Computed values

cubic K2SCl6 (Fm-3m, #225) was studied in GGA-PBEsol, where its lowest ω_opt(Γ) (< 0 if imaginary) equals 12.03 cm⁻¹, its mean electronic dielectric constant ε∞ equals 3.877, its mean long-wavelength refractive index equals 1.969 and its double refraction (ne − no) equals 0.000.
Within vdW-DF3-opt2, Rb2NaIrCl6 (Fm-3m) is found to have a VRH Poisson's ratio of 0.275, a longitudinal wave velocity of the polycrystalline aggregate of 3.502 km s⁻¹, a transverse elastic wave velocity in the polycrystal of 1.952 km s⁻¹ and a ΘD (elastic) of 219.8 K.
Within PET-OMat-S+D3(BJ) (machine-learned potential), Ba2SeH2 (I4/mmm) (+1% biaxial strain in the (100) plane) is found to have a lowest ω_opt(Γ) (< 0 if imaginary) of 67.57 cm⁻¹.
Within SCAN+rVV10, AlB2-type MgB2 (P6/mmm, #191) is found to have an atomic volume of 9.4 Å3/atom. When it is measured, the volume is 9.68 Å³/atom (diffraction).